{"formula": "In3AlAs4", "sg": "Cm", "case": "-1.5% biaxial strain parallel to (001)", "xc": "DFT-PBE", "cell volume per atom [Å³ per atom]": 27.7}
{"formula": "cubic Li3Bi", "sg": "Fm-3m", "case": "+2.4% biaxial strain parallel to (001)", "xc": "DFT-PBEsol", "cell volume per atom [Å³ per atom]": 18.7}
{"formula": "SnSi2O6", "sg": "C2", "case": "-2.4% biaxial strain in the (001) plane", "xc": "vdW-DF-cx", "cell volume per atom [Å³ per atom]": 12.9}
{"formula": "In3Ga2As5", "sg": "I-4m2", "case": "-1.5% biaxial strain in the (100) plane", "xc": "LAK", "cell volume per atom [Å³ per atom]": 26.9}
{"formula": "Pb2ZrTiO6", "sg": "Pmm2", "case": "-1.5% biaxial strain parallel to (001)", "xc": "SevenNet-0 (machine-learned potential)", "cell volume per atom [Å³ per atom]": 14.6}
{"formula": "PbSnBi2", "sg": "R3m", "xc": "revPBE+D3(BJ)", "cell volume per atom [Å³ per atom]": 31.8}
{"formula": "Mg2Ni", "sg": "Fm-3m", "xc": "DFT-PBE", "cell volume per atom [Å³ per atom]": 19.3, "experiment": "Mg2Ni (P6222): volume = 17.25 Å³/atom (diffraction)"}
{"formula": "HfSSe", "sg": "P3m1", "case": "-2.4% biaxial strain in the (0001) plane", "xc": "MACE-MPA-0+D3(BJ) (machine-learned potential)", "cell volume per atom [Å³ per atom]": 21.9}
{"formula": "C14 Laves phase TiFe2", "sg": "P63/mmc", "case": "-1% biaxial strain in the (11-20) plane", "xc": "DFT-PBEsol", "cell volume per atom [Å³ per atom]": 11.7, "experiment": "unstrained TiFe2 (P63/mmc): volume = 13.00 Å³/atom (diffraction)"}
{"formula": "rhombohedral LaAlO3", "case": "+1% biaxial strain parallel to (11-20)", "xc": "PET-OMat-S (machine-learned potential)", "cell volume per atom [Å³ per atom]": 11.3, "experiment": "unstrained LaAlO3 (R-3c): volume = 11.05 Å³/atom (diffraction)"}
{"formula": "PdIn", "sg": "Pm-3m", "case": "-1.5% uniaxial strain along [001]", "xc": "DFT-PBEsol", "cell volume per atom [Å³ per atom]": 17.1}
{"formula": "Sc6GaN7", "sg": "Immm", "xc": "SevenNet-0+D3(BJ) (machine-learned potential)", "cell volume per atom [Å³ per atom]": 10.9}
{"formula": "Al2GeSiO7", "sg": "Cm", "xc": "DFT-PBE", "cell volume per atom [Å³ per atom]": 10.8}
{"formula": "AuAg7", "sg": "Pmm2", "xc": "EAM (force field)", "cell volume per atom [Å³ per atom]": 17.1}
{"formula": "Cd8S7Se", "sg": "P3m1", "xc": "DFT-PBEsol", "cell volume per atom [Å³ per atom]": 25.2}
{"formula": "Cs2Pb2Br3I3", "sg": "Pmmm", "xc": "DFT-PBE", "cell volume per atom [Å³ per atom]": 48.0}